Crystal  Symmetry  Case  Theory  Remark  Result  observed
Pt3SnSeS7  P1  -  DD-r2SCANH  -  calculated width of the largest electronic gap close to E_F 1.343 eV; calculated HOMO-LUMO gap 1.343 eV  -
monoclinic Mg3CdZn3O7  Cm  -  LDA  -  calculated width of the largest electronic gap close to E_F 1.310 eV; calculated HOMO-LUMO gap 1.310 eV  -
Mg3Zn5S8  P3m1  -  LMBJ  -  calculated width of the largest electronic gap close to E_F 3.894 eV; calculated HOMO-LUMO gap 3.894 eV  -
cubic Na10SrSn12  I-43m  neutral Na-on-Sn antisite, 46 atoms per supercell  HSE  doubtful  calculated width of the largest electronic gap close to E_F 0.424 eV; calculated HOMO-LUMO gap 0.424 eV  -
AgHg2AlS4  I-42m  Zn substituting for Ag, 1 in 5  HSE  -  calculated width of the largest electronic gap close to E_F 1.494 eV; calculated HOMO-LUMO gap 0.000 eV  -
monoclinic CdHg3Zn2Te6  Pm  -  r²SCAN  -  calculated width of the largest electronic gap close to E_F 0.310 eV; calculated HOMO-LUMO gap 0.310 eV  -
trigonal RbLiCrO4  P31c  -  HSE  -  calculated width of the largest electronic gap close to E_F 4.435 eV; calculated HOMO-LUMO gap 4.435 eV  -
trigonal YF3  P-3c1  substitutional Ca impurity at the Y site, 1 out of 6  HSE  -  calculated width of the largest electronic gap close to E_F 8.448 eV; calculated HOMO-LUMO gap 1.237 eV; total spin moment per cell 1 μ_B; highest spin moment of any atom 0.514 μ_B  -
trigonal Sn3GeSSe7  P3m1  neutral Sn vacancy (site 1 of 3), 48 atoms per supercell  HSE06+D3(BJ)  -  calculated width of the largest electronic gap close to E_F 0.425 eV; calculated HOMO-LUMO gap 0.425 eV  -
monoclinic In5Al3As8  Cm  -  r²SCAN  -  calculated width of the largest electronic gap close to E_F 0.890 eV; calculated HOMO-LUMO gap 0.890 eV  -
rhombohedral CsCaN3O6  R3  substitutional Rb impurity at the Cs site, 1 out of 4  HSE  -  calculated width of the largest electronic gap close to E_F 4.736 eV; calculated HOMO-LUMO gap 4.736 eV  -
orthorhombic CaScCuS2Te  Cmcm  neutral Ca vacancy, 36 atoms per supercell  HSE  -  calculated width of the largest electronic gap close to E_F 0.974 eV; calculated HOMO-LUMO gap 0.000 eV  -
rhombohedral Bi2FeAlO6  R-3  -  HSE  not the ground state  calculated width of the largest electronic gap close to E_F 2.765 eV; calculated HOMO-LUMO gap 2.765 eV; highest spin moment of any atom 4.187 μ_B  -
monoclinic ZnSnPSb  Cc  -  r2SCAN+D3(BJ)-ATM  -  calculated width of the largest electronic gap close to E_F 0.600 eV; calculated HOMO-LUMO gap 0.600 eV  -
M-type GdTaO4  -  substitutional F impurity at the O site (4-fold site), 1 out of 16  HISS  -  calculated width of the largest electronic gap close to E_F 4.479 eV; calculated HOMO-LUMO gap 1.862 eV; total spin moment per cell 27 μ_B; highest spin moment of any atom 6.941 μ_B  -
PbO  I4/m  Cu substituting for Pb, 1 in 12  HSE  doubtful  calculated width of the largest electronic gap close to E_F 2.059 eV  undoped PbO (litharge (α, tetragonal), P4/nmm): band gap = 1.9 eV
orthorhombic K2AuP  Cmcm  -  DD-r2SCANH  -  calculated width of the largest electronic gap close to E_F 1.833 eV; calculated HOMO-LUMO gap 1.833 eV  -
monoclinic ScAgV2O7  C2  -  WC  -  calculated width of the largest electronic gap close to E_F 2.072 eV; calculated HOMO-LUMO gap 2.072 eV  -
LuOBr  -  2D sheet  HSE12s  -  calculated width of the largest electronic gap close to E_F 5.236 eV; calculated HOMO-LUMO gap 5.236 eV  -
Ga2AlPAs2  Cm  Se substituting for As, 1 in 10  MS1  -  calculated width of the largest electronic gap close to E_F 1.656 eV; calculated HOMO-LUMO gap 0.000 eV  -
orthorhombic WMoSe3Te  Pmm2  substitutional As impurity at the Se site (site 2 of 3), 1 out of 12  HSE06+D3(BJ)  -  calculated width of the largest electronic gap close to E_F 0.799 eV; calculated HOMO-LUMO gap 0.000 eV  -
tetragonal AuO  I41/a  substitutional S impurity at the O site, 1 out of 16  DD-RSH-CAM  -  calculated width of the largest electronic gap close to E_F 1.265 eV; calculated HOMO-LUMO gap 1.265 eV  -
monoclinic Li2ZnSnS4  Pc  -  B1WC  -  calculated width of the largest electronic gap close to E_F 3.379 eV; calculated HOMO-LUMO gap 3.379 eV  band gap = 2.87 eV (powder, diffuse reflectance)
hexagonal CsH  P63/mmc  -  HSE  -  calculated width of the largest electronic gap close to E_F 3.095 eV; calculated HOMO-LUMO gap 3.095 eV  CsH (Fm-3m): band gap = 4.4 eV (at zero pressure)
Cd6HgSe3Te4  Imm2  S substituting for Te (site 1 of 4), 1 in 8  PBE0  -  calculated width of the largest electronic gap close to E_F 1.606 eV; calculated HOMO-LUMO gap 1.606 eV  -
ZnGeO3  Pnma  -  Hartree-Fock  -  calculated width of the largest electronic gap close to E_F 13.56 eV; calculated HOMO-LUMO gap 13.56 eV  -
monoclinic SO3  P21/c  substitutional Cu impurity at the S site, with 12.5% copper  PBEsol0  -  calculated width of the largest electronic gap close to E_F 3.802 eV; calculated HOMO-LUMO gap 1.848 eV; total spin moment per cell 3 μ_B; highest spin moment of any atom 1.329 μ_B  -
trigonal CaCu2S2  P-3m1  -  r2SCAN+D4  -  calculated width of the largest electronic gap close to E_F 1.677 eV; calculated HOMO-LUMO gap 1.677 eV  -
tetragonal Cs3RbS2  P-4m2  neutral S vacancy, 24 atoms per supercell  DD-PBE0  -  calculated width of the largest electronic gap close to E_F 2.245 eV; calculated HOMO-LUMO gap 1.522 eV  -
stannite-type Ag2ZnSnS4  -  substitutional Ru impurity at the Sn site, 1 out of 4  HSE  -  calculated width of the largest electronic gap close to E_F 0.841 eV; calculated HOMO-LUMO gap 0.841 eV  -
rhombohedral CaIn2PbCl6  R3  neutral interstitial In, 30 atoms per supercell  PBE0-1/3  doubtful: the run may have ended in a false, metastable or unconverged electronic or spin state  calculated width of the largest electronic gap close to E_F 0.995 eV; calculated HOMO-LUMO gap 0.000 eV; total spin moment per cell 0.500 μ_B; highest spin moment of any atom 0.092 μ_B  -
cubic RbBaRhF6  F-43m  substitutional Ca impurity at the Rb site, 1 out of 4  HSE  -  calculated width of the largest electronic gap close to E_F 3.712 eV; calculated HOMO-LUMO gap 0.000 eV; total spin moment per cell 1 μ_B; highest spin moment of any atom 0.215 μ_B  -